Calculated properties

With DFT-r2SCAN, we obtain for the (201) tetragonal Lu$_2$Ge$_2$O$_7$ surface an E$_{surf}$ of 1.63 J/m^2. Calculations on orthorhombic ordered W$_{0.5}$Mo$_{0.5}$Te$_2$ [Pmma] with DFT-HSE06 yield a calculated direct band gap of 1.15 eV and a bandgap calculated with spin–orbit coupling (SOC) of 0.97 eV. Calculations on trigonal ScTe$_2$ [P$\bar{3}$m1] with DFT (LDA) yield an atomic volume of 27.3 Å³/atom. With DFT-r2SCAN, we obtain for triclinic NbMo$_6$S$_8$ [P$\bar{1}$] an atomic volume of 18.7 Å³/atom. Calculations on monoclinic OsMoN$_4$H$_2$ [Pm] with r²SCAN+rVV10 yield an atomic volume of 9.0 Å³/atom. Calculations on cubic Au$_3$GaAl$_8$ [Pm$\bar{3}$m] with revTPSS yield a heat of formation of -0.24 eV per atom. With DFT-PBEsol, we obtain for Ti10Cd2PbB16 [P3m1] a magnetization M of 0.00 μB per atom. Calculations on ScNi [Cmcm] with DFT-r2SCAN yield a density of 5.28 g/cm^3, an energy relative to the most stable decomposition products of 27 meV per atom, a cohesive energy per atom of 4.78 eV per atom and an electronic DOS g(E$_F$) of 0.72 per eV per atom. With DFT-r2SCAN, we obtain for the (011) surface of Zr3SiC [Cmcm] a vacuum work function of 3.64 eV. With r²SCAN+rVV10, we obtain for monoclinic Cs$_2$Cu$_3$InTe$_4$ [C2/c] a calculated band gap of 1.01 eV. With DFT-r2SCAN, we obtain for LaCu4P3 [P4/nmm] a density of 6.56 g/cm^3, an energy relative to the most stable decomposition products of 11 meV per atom, a cohesive energy per atom of 4.27 eV per atom and an electronic DOS g(E$_F$) of 0.14 per eV per atom. With RPBE, we obtain for the (101) L10 MnPd surface (remark: on (101), nearest to Mn) a dissociative chemisorption energy of CO$_2$ with fragments on neighbouring sites at the RPBE level of 0.13 eV. Calculations on the (110) tetragonal Cd$_3$GeAs$_2$S$_2$ surface [P$\bar{4}$m2] with DFT-r2SCAN yield an E$_{surf}$ of 0.54 J/m^2. Calculations on triclinic CsAuSn$_{15}$Te$_{15}$ [P1] with r²SCAN+rVV10 yield a density of 6.46 g/cm^3, an energy relative to the most stable decomposition products of 35 meV per atom and a cohesive energy per atom of 3.24 eV per atom. With DFT-HSE06, we obtain for cubic TaIrSn [F$\bar{4}$3m] a calculated direct band gap of 2.34 eV and a bandgap calculated with spin–orbit coupling (SOC) of 1.54 eV. Experiment gives it a smallest direct gap of 2.4 eV (powder, diffuse reflectance) and an optical gap of 2.4 eV (diffuse reflectance). Calculations on orthorhombic ScHfZrCo$_3$Si$_3$ [Pna2$_1$] with DFT-r2SCAN yield a highest magnetic moment on any atom of 0.99 μ_B, a μ$_{0M}$ of 0.00 T, an unsigned degree of spin polarisation at E$_F$ of 0.00 % and a FM stabilisation energy against the most favourable competing order of -14 meV per magnetic atom. Calculations on YCoAl [Pnma] with DFT-PBEsol yield a B$_0$ of 105 GPa. With DFT-HSE06, we obtain for monoclinic In$_6$Se$_7$ [P2$_1$/m] a calculated direct band gap of 0.31 eV and a bandgap calculated with spin–orbit coupling (SOC) of 0.30 eV. Measurements on In6Se7 (P21/m) find a smallest direct gap of 0.81 eV (20 K, microthermoreflectance) and a band gap of 0.73 eV (300 K, microtransmittance). Calculations on the (110) tetragonal TaRh$_2$Pt surface [P4/mmm] with DFT-r2SCAN yield an E$_{surf}$ of 2.79 J/m^2. Calculations on monoclinic Li$_{11}$Nb$_4$O$_{16}$ [Cm] with DFT-r2SCAN yield a heat of formation of -2.54 eV per atom. With DFT-r2SCAN, we obtain for tetragonal SiS$_2$ [I4$_1$/acd] a magnetization M of 0.00 μB per atom. Calculations on Ti2MnCu2Zn2 [I4/mmm] with DFT-r2SCAN (remark: the magnetic order is undecided) yield a highest magnetic moment on any atom of 0.22 μ_B, a μ$_{0M}$ of 0.00 T, an unsigned degree of spin polarisation at E$_F$ of 0.00 % and a FM stabilisation energy against the most favourable competing order of 0.0 meV per magnetic atom. Calculations on monoclinic Sr$_2$LaAlO$_5$ [P2$_1$/c] with PBEsol ΔSCF, scaled to measurement yield an estimated lowest 4f→5d absorption energy of Ce³⁺ of 2.92 eV. With DFT-r2SCAN, we obtain for tetragonal SrScSb [I4/mmm] an atomic volume of 30.4 Å³/atom.